cubic AgScIrPt (space group F-43m)
functional: DFT (LDA)
density of states within about 0.2 eV of the Fermi energy: 0.651 states/eV per atom
average vF: 4.349 10⁵ m/s

orthorhombic Si2Se3S (space group Fmm2)
functional: HISS
remark: doubtful: it relaxed to a cell whose proportions differ from the given one's by over 8%
density of states within about 0.2 eV of the Fermi energy: 0.057 states/eV per atom

tetragonal TaAl4 (space group I4/m)
functional: optB88-vdW
density of states within about 0.2 eV of the Fermi energy: 0.552 states/eV per atom

orthorhombic ZnPt2In (space group Pmm2), (010) biaxial strain, ε∥ = +1%, ε⊥ = 0
functional: LDA (VWN)
density of states within about 0.2 eV of the Fermi energy: 0.280 states/eV per atom
average vF: 10.21 10⁵ m/s

rhombohedral PbIn2S2Te2 (space group R3m)
functional: DFT-HSE06
density of states within about 0.2 eV of the Fermi energy: 0.272 states/eV per atom

V2ZrS5Te (space group P3m1), on the lattice of V2MoS5Te
functional: r2SCAN+D3(BJ)
density of states within about 0.2 eV of the Fermi energy: 0.340 states/eV per atom
spin polarization near EF: -44.59 %
maximum atom-resolved spin moment: 0.938 μ_B

orthorhombic Ru2ZrN (space group Cmmm)
functional: DFT-PBEsol
density of states within about 0.2 eV of the Fermi energy: 0.651 states/eV per atom
G_VRH: 87.24 GPa
Young's modulus (Voigt–Reuss–Hill average): 233.5 GPa
Poisson's ratio from the Hill-averaged bulk and shear moduli: 0.339
longitudinal sound velocity vl (polycrystalline): 6.190 km/s
transverse elastic wave velocity in the polycrystal: 3.058 km/s

beta-MoB
functional: r2SCAN+SOC
density of states within about 0.2 eV of the Fermi energy: 0.422 states/eV per atom
average vF: 6.051 10⁵ m/s

tetragonal LuGa2Ge2 (space group I4/mmm)
functional: DFT-HSE06
density of states within about 0.2 eV of the Fermi energy: 0.335 states/eV per atom

monoclinic Ga3AlN3As (space group Pm), +1.2% isotropic strain within the (001) plane
functional: DFT-r2SCAN
density of states within about 0.2 eV of the Fermi energy: 0.033 states/eV per atom
strain energy Es: 3.434 meV per atom
direction-averaged in-plane stress σip (positive for tension): 3.359 GPa

hexagonal WAs2 (space group P6_422)
functional: GW (G0W0 from PBEsol)
density of states within about 0.2 eV of the Fermi energy: 0.482 states/eV per atom

tetragonal HfZrSn (space group I4mm), in the unit cell of HfNbSn
functional: WC
density of states within about 0.2 eV of the Fermi energy: 0.651 states/eV per atom
average vF: 3.008 10⁵ m/s

BaAl2AgSi (space group I4mm)
functional: DFT-HSE06
density of states within about 0.2 eV of the Fermi energy: 0.263 states/eV per atom

orthorhombic AgSbSe (space group Pmn2_1)
functional: DFT-PBEsol
density of states within about 0.2 eV of the Fermi energy: 0.342 states/eV per atom
G_VRH: 11.39 GPa
Young's modulus (Voigt–Reuss–Hill average): 32.30 GPa
Drude plasma energy ħω_p averaged over directions: 3.686 eV
direction-averaged resistivity scaling figure of merit (ρ0λ): 22.79 10⁻¹⁶ Ω m²
Poisson's ratio from the Hill-averaged bulk and shear moduli: 0.418

tetragonal MgMoRh2 (space group P4/mmm)
functional: TM
density of states within about 0.2 eV of the Fermi energy: 0.698 states/eV per atom

cubic LaRu (space group Pm-3m), in the unit cell of YRu
functional: OFR2
density of states within about 0.2 eV of the Fermi energy: 0.708 states/eV per atom
average vF: 5.841 10⁵ m/s
Drude plasma energy ħω_p averaged over directions: 6.106 eV
direction-averaged resistivity scaling figure of merit (ρ0λ): 8.469 10⁻¹⁶ Ω m²

rhombohedral Cd2Sn2SeTe3 (space group R3m)
functional: DFT-HSE06
density of states within about 0.2 eV of the Fermi energy: 0.071 states/eV per atom

trigonal Os3As2 (space group P-3m1), +4.5% [0001]/[11-20] shear strain
functional: DFT-HSE06
density of states within about 0.2 eV of the Fermi energy: 0.466 states/eV per atom
strain energy Es: 10.72 meV per atom
tangential stress: 5.274 GPa

gray As (space group R-3m), -3% uniaxial strain along [11-20], other dimensions held
functional: HISS
density of states within about 0.2 eV of the Fermi energy: 0.053 states/eV per atom

HfTaCd (space group P4/nmm)
functional: LDA (VWN)
density of states within about 0.2 eV of the Fermi energy: 0.710 states/eV per atom

Ag (space group Fm-3m), +1.5% biaxial strain in the (110) plane
functional: DFT (LDA)
density of states within about 0.2 eV of the Fermi energy: 0.258 states/eV per atom
average vF: 14.30 10⁵ m/s
Drude plasma energy ħω_p averaged over directions: 9.307 eV
direction-averaged resistivity scaling figure of merit (ρ0λ): 8.235 10⁻¹⁶ Ω m²
strain energy Es: 4.305 meV per atom
direction-averaged in-plane stress σip (positive for tension): 2.981 GPa
observed: unstrained Ag (Fm-3m): plasma energy = 9.01 eV (Drude fit by eye to infrared optical constants)

tetragonal CdZr2Al (space group P4/mmm)
functional: DFT (LDA)
density of states within about 0.2 eV of the Fermi energy: 0.748 states/eV per atom
average vF: 3.493 10⁵ m/s
G_VRH: 46.50 GPa
Young's modulus (Voigt–Reuss–Hill average): 122.5 GPa
single-crystal elastic constant C11: 142.3 GPa
single-crystal elastic constant C12: 97.66 GPa

TiAgAl2 (space group P-6m2)
functional: DFT-r2SCAN
density of states within about 0.2 eV of the Fermi energy: 0.434 states/eV per atom
average vF: 4.080 10⁵ m/s
G_VRH: 66.85 GPa
Young's modulus (Voigt–Reuss–Hill average): 168.0 GPa
single-crystal elastic constant C11: 191.5 GPa
single-crystal elastic constant C12: 74.63 GPa

orthorhombic NbTaCr (space group Imma)
functional: DFT-r2SCAN
density of states within about 0.2 eV of the Fermi energy: 0.491 states/eV per atom

SnGe (space group P-3m1)
functional: HLE17
density of states within about 0.2 eV of the Fermi energy: 0.157 states/eV per atom
average vF: 3.826 10⁵ m/s

orthorhombic Tl3H2F (space group Immm), 1.5 GPa
functional: DFT-HSE06
density of states within about 0.2 eV of the Fermi energy: 0.062 states/eV per atom

HfAl5 (space group Cmmm)
functional: vdW-DF-cx
density of states within about 0.2 eV of the Fermi energy: 0.529 states/eV per atom

monoclinic HfZrS3Te (space group Cm), -1.5% isotropic strain within the (100) plane
functional: r2SCAN+D3(BJ)
density of states within about 0.2 eV of the Fermi energy: 0.082 states/eV per atom
strain energy Es: 5.131 meV per atom
direction-averaged in-plane stress σip (positive for tension): -2.151 GPa

tetragonal Li8Al (space group I4/mmm), in the unit cell of Ag8Al
functional: DFT-r2SCAN
remark: doubtful
density of states within about 0.2 eV of the Fermi energy: 0.353 states/eV per atom

trigonal Pd2Sn3 (space group P-3m1), in the unit cell of Pd2Ga3
functional: DFT-HSE06
density of states within about 0.2 eV of the Fermi energy: 0.334 states/eV per atom

orthorhombic SrCaAu2Zn (space group Imm2)
functional: AM05
density of states within about 0.2 eV of the Fermi energy: 0.467 states/eV per atom

NiAs-type NbS (space group P6_3/mmc), -3% isotropic strain within the (10-10) plane
functional: DFT-HSE06
density of states within about 0.2 eV of the Fermi energy: 0.514 states/eV per atom
average vF: 6.737 10⁵ m/s
strain energy Es: 31.61 meV per atom
direction-averaged in-plane stress σip (positive for tension): -10.88 GPa